First-principles data

## In<sub>2</sub>GaSb<sub>3</sub> (space group No. 156), neutral indium vacancy (V<sub>In</sub>) (site 2 of 2), 24-atom cell, from the pure elements
r2SCAN results
defect formation energy: 2.72 eV

## Al<sub>2</sub>PAs (11-20) surface (space group No. 160), 7.9 Å film
PBE+D3(BJ) results
electron affinity: 4.07 eV

## CdI2-type platinum dioxide
SevenNet-0+D3(BJ) (machine-learned potential) results
volume: 12.0 Å³ per atom

## 4H-SiC (space group P63mc), (10-10) surface, 5.4 Å film, hydrogen-capped
revPBE+D3(BJ) results
electron affinity: 1.82 eV

## B4 magnesium selenide (11-20) surface, 4.2 Å film
PBE+D3(BJ) results
remark: doubtful: it includes the strain energy of another functional's geometry
surface energy: 0.54 J/m²

## Al<sub>2</sub>NP (11-20) surface (space group No. 156), 6.9 Å film
PBEsol+D3 results
remark: doubtful: it includes the strain energy of another functional's geometry
surface energy: 0.68 J/m²

## Ti<sub>2</sub>VSnS<sub>4</sub>Se<sub>4</sub>, 2D sheet
PBEsol results
mean distance to the nearest neighbour: 2.449 Å
height between the outermost atoms: 3.184 Å
lattice constant a: 7.008 Å
lattice constant b: 12.01 Å
mean distance from Sn to its 6 nearest neighbours: 2.623 Å
mean distance from V to its 6 nearest neighbours: 2.463 Å

## PtPd5Si3 (space group Amm2), (010) surface, 11.1 Å film
PBEsol results
theoretical band gap: 0.00 eV

## HfGeTe<sub>4</sub> (space group No. 36), neutral germanium vacancy (V<sub>Ge</sub>), 36-atom cell, from the pure elements
PBE+D3(BJ) results
remark: doubtful
defect formation energy: 1.53 eV

## carobbiite (potassium fluoride), (001) slab, 21.2 Å film
PBEsol results
surface energy: 0.19 J/m²

## IrCoSi<sub>4</sub> (11-20) surface (space group No. 166), 5.8 Å film
MACE-MPA-0 (machine-learned potential) results
surface energy: 1.50 J/m²

## CdZn<sub>2</sub>S<sub>3</sub> (space group No. 119), arsenic on the sulfur site (As<sub>S</sub>) (next to 2 Cd and 2 Zn), 1 in 15
PBEsol results
substitution energy: 2.45 eV

## B32 LiGa
r2SCAN results
density of states within about 0.4 eV of the Fermi level: 0.169 states/eV per atom

## LaPd<sub>2</sub>AsP (space group No. 107)
PBE results
density of states within about 0.4 eV of the Fermi level: 0.323 states/eV per atom

## Si2N2O (space group Cmc21), neutral Si vacancy, 30-atom cell
PBE+D4 results
theoretical widest gap near the Fermi level: 4.714 eV
theoretical gap between filled and empty levels: 0.492 eV

## delta-WN (space group P-6m2), under +0.8% of biaxial strain in the (0001) plane
revPBE results
density of states within about 0.4 eV of the Fermi level: 0.532 states/eV per atom

## D023 hafnium trialuminide
AM05 results
remark: doubtful
density of states within about 0.4 eV of the Fermi level: 0.260 states/eV per atom

## HfSnC<sub>2</sub> (space group No. 115)
PBE results
density: 8.131 g/cm³
mean distance to the nearest neighbour: 2.192 Å
mean distance from Hf to its 4 nearest neighbours: 2.183 Å
mean distance from Sn to its 4 nearest neighbours: 2.218 Å

## Si3Ge3N8 (space group Pm)
PBE results
theoretical widest gap near the Fermi level: 3.352 eV
theoretical gap between filled and empty levels: 3.352 eV

## GeSiS<sub>4</sub> (space group No. 82)
r2SCAN results
energy of formation: -0.59 eV per atom

## CdZnCl<sub>2</sub>Br<sub>2</sub> (space group No. 8), 2D sheet, 2 layers
PBE+D3(BJ) results
ionization potential: 7.21 eV

## SnGe2Si3N8 (space group Pm), neutral N vacancy (site 1 of 8), 28-atom cell
LDA results
remark: doubtful: the moment doesn't fit the electron count, so bands are partly filled on this k-mesh
net spin moment of the cell: 0.875 μB
largest spin moment on one atom: 0.484 μB

## IrMoO<sub>5</sub> (110) surface (space group No. 38), 4.1 Å film
PBE results
work function: 6.35 eV

## Ga<sub>2</sub>AlSbAs<sub>2</sub> (space group No. 156)
PBEsol results
volume: 24.7 Å³ per atom

## In3PAs2 (space group P3m1), (11-20) surface, 6.4 Å film
PBEsol results
surface energy: 0.63 J/m²

## SrGa<sub>2</sub> (strontium digallide) (space group No. 191), neutral strontium vacancy (V<sub>Sr</sub>), 24-atom cell
r2SCAN results
density of states within about 0.4 eV of the Fermi level: 0.458 states/eV per atom

## Sb2Se3 (space group Pnma)
HSE06 results
theoretical band gap: 1.25 eV
lab value: band gap = 1.29 eV (orthorhombic, (Sb4Se6)n ribbons along c, single crystal, 300 K, optical absorption)

## beta-InGaO<sub>3</sub>
PBE results
energy of formation: -1.70 eV per atom

## Zr2Ge2PCl (space group P4mm), Se substituting for P, 1 in 4
rSCAN results
remark: doubtful
density of states within about 0.4 eV of the Fermi level: 0.249 states/eV per atom

## yttrium scandium cobalt boride YScCo₄B₄ (space group P4/mmm), La-on-Y substitution, 1 of 4 replaced
PBE results
substitution energy: 0.80 eV

## Al<sub>6</sub>SiGe (space group No. 187)
PBE+D3(BJ) results
energy of formation: 0.10 eV per atom

## Zn<sub>5</sub>SSe<sub>3</sub>Te (space group No. 44)
r2SCAN results
lattice constant a: 4.041 Å
lattice constant b: 4.041 Å
lattice constant c: 28.38 Å